Simulation summary

orthorhombic Ag₆GaSb (space group Pmm2) (-2.25% uniaxial deformation along [100]) was studied in DFT-PBEsol, where its average volume per atom equals 17 A^3/atom.
Within PET-OMAD-S+D3(BJ) (machine-learned potential), Bi2Te3 (space group R-3m) (-1.6% biaxial strain in the (0001) plane) is found to have a lowest optical phonon frequency at Γ (imaginary shown as negative) of 45.76 cm⁻¹.
rhombohedral Ba₁₀As₅ClBr₄ (space group R3̄m) was studied in PET-OMat-S (machine-learned potential), where its shear modulus (VRH average) equals 13.57 GPa, its isotropic Young's modulus in the Voigt–Reuss–Hill (VRH) scheme equals 33.98 GPa, its elastic constant C11 equals 46.18 GPa, its elastic constant C12 equals 14.24 GPa, its elastic constant C13 equals 14.05 GPa and its elastic constant C33 equals 31.82 GPa.
cubic elpasolite K₂NaCrF₆ was studied in MACE-MPA-0 (machine-learned potential), where its bulk modulus B0 equals 40 GPa.
tetragonal Mn₃Co₃Sn₂ (space group P4̄m2) was studied in revTPSS, where its net spin moment equals 1.6 μB per atom.
Within SevenNet-0 (machine-learned potential), tetragonal Ce₂NbVO₈ (space group I4̄) is found to have an elastic constant C11 of 132.8 GPa, an elastic constant C12 of 181.4 GPa, an elastic constant C13 of 69.75 GPa, an elastic constant C33 of 151.2 GPa and an elastic constant C44 of 17.28 GPa.
anatase (TiO₂) was studied in DFT (LDA), where its crystallographic density Dx equals 4.013 g/cm3, its average nearest-neighbor distance equals 1.911 Å, its a equals 3.739 Å, its c-axis lattice parameter equals 9.455 Å and its smallest separation between any titanium atom and another atom equals 1.911 Å. Experimentally, it has a density of 3830 kg/m³ (anatase) and a = 3.785, c = 9.514 Å (anatase).
Within LAK, a two-dimensional (2D) nanosheet of WMoSe₄ (uniaxial ΔL/L0 = +2.4% along the in-plane direction orthogonal to a shortest lattice vector) is found to have a CBM depth below vacuum of 3.7 eV.
Within DFT (LDA), tetragonal PbHfO₂S (space group P4/mmm) (at 3 GPa) is found to have a calculated minimum direct band gap of 1.366 eV.
Within PET-OMat-S (machine-learned potential), orthorhombic CuIrAl (space group Pmmm) is found to have a ΔHf of -0.3 eV per atom.
orthorhombic PbSnPF (space group Amm2) was studied in DFT-PBEsol, where its average volume per atom equals 22 A^3/atom.
Within MACE-MPA-0 (machine-learned potential), tetragonal MoFe₂Al (space group I4/mmm) (biaxial ε∥ = +2.25%, (001) plane) (remark: doubtful) is found to have an E(ε) − E(0) of 9.766 meV per atom and an average of the two in-plane principal stresses (tension taken as positive) of 5.516 GPa.
orthorhombic MgZn₂Te₃ (space group Imm2) was studied in DFT-PBEsol, where its ΔHf equals -0.5 eV per atom.
monoclinic Ni₄SiGe₃ (space group Pm) was studied in CHGNet 0.3.0 (machine-learned potential), where its average volume per atom equals 13 A^3/atom.
Within DFT-PBE, SnSi2 (space group P6/mmm) is found to have an electronic DOS in a window of about ±0.2 eV centered on the Fermi energy of 0.545 states/eV per atom and an average vF of 11.07 10⁵ m/s.
trigonal Pb₂GeSe₃ (space group P3̄m1) was studied in PET-OMAD-S (machine-learned potential), where its ΔHf equals -0.4 eV per atom.
Within PBE0@PBE, orthorhombic YAl₃N₄ (space group Cmmm) ((001) biaxial strain, ε∥ = +3%, ε⊥ = 0) is found to have a calculated band gap of 3.7 eV.
Within DFT-PBEsol, antifluorite Mg₂Sn (space group Fm3̄m) is found to have a ΔHf of -0.2 eV per atom. Experimentally, it has a formation enthalpy of -76.57 kJ/mol (antifluorite, 300 K).
Cs-I was studied in DFT-r2SCAN, where its average volume per atom equals 122 A^3/atom. When it is measured, the volume is 110.45 Å³/atom (5 K, diffraction).
monoclinic W₂Ti₂SSe₇ (space group Pm) was studied in GFN1-xTB (tight binding), where its electronic DOS in a window of about ±0.4 eV centered on the Fermi energy equals 0.521 states/eV per atom.
Within DFT-PBE, orthorhombic Ga₂Al₂AsP₃ (space group Fmm2) is found to have an average volume per atom of 22 A^3/atom.
hexagonal La₅FePb₃ (space group P6₃/mcm) was studied in DFT-PBE, where its ΔHf equals -0.4 eV per atom.
Within MACE-MPA-0 (machine-learned potential), tetragonal NaBa₄Bi₃O (space group I4/mcm) (+3% uniaxial deformation along [001]) is found to have an average volume per atom of 37 A^3/atom.
tetragonal SiS₂ (space group I4̄2d) (biaxial ε∥ = +0.75%, (001) plane) was studied in PBE+D3(BJ), where its average volume per atom equals 21 A^3/atom. Experimentally, unstrained SiS2 (I-42d) has a volume of 21.34 Å³/atom (diffraction).
Within DFT-PBE, cubic Cu (space group P4₁32) is found to have an average volume per atom of 12 A^3/atom. Measurements on Cu (Fm-3m) find a volume of 11.49 Å³/atom (180 K, diffraction).
Within DFT-PBEsol, orthorhombic CaPbZr₂O₆ (space group Pmm2) (remark: doubtful) is found to have an electron band mass of 0.90 m_e.
B1 CaTe (at 0.5 GPa) was studied in PW91 (remark: without LO-TO splitting), where its highest phonon wavenumber at q = 0 (without LO–TO splitting) equals 155 cm⁻¹.
Within DFT-r2SCAN, a two-dimensional (2D) nanosheet of SbI₃ is found to have a lowest optical phonon frequency at Γ (imaginary shown as negative) of 27.30 cm⁻¹.
Within DFT-PBEsol, Al2PAs (space group R3m) (+2.4% shear strain between [0001] and [1-100]) is found to have an E(ε) − E(0) of 1.427 meV per atom and a tangential stress of 0.876 GPa.
tetragonal PdAs₂ (space group I4/mmm) (biaxial ε∥ = +1.2%, (001) plane) was studied in vdW-DF-cx, where its electronic DOS in a window of about ±0.2 eV centered on the Fermi energy equals 0.421 states/eV per atom, its average vF equals 7.820 10⁵ m/s, its E(ε) − E(0) equals 1.815 meV per atom and its average of the two in-plane principal stresses (tension taken as positive) equals 1.407 GPa.
Within DFT-PBEsol, rhombohedral Nb₃Mo₃Al₂ (space group R32) (biaxial ε∥ = -2%, (0001) plane) is found to have a strain perpendicular to the (0001) plane of 1.948 %.
orthorhombic Ta₄NbN₅ (space group Amm2) (biaxial ε∥ = -1%, (001) plane) was studied in DFT-PBE, where its electronic DOS in a window of about ±0.2 eV centered on the Fermi energy equals 0.040 states/eV per atom, its E(ε) − E(0) equals 5.443 meV per atom and its average of the two in-plane principal stresses (tension taken as positive) equals -7.907 GPa.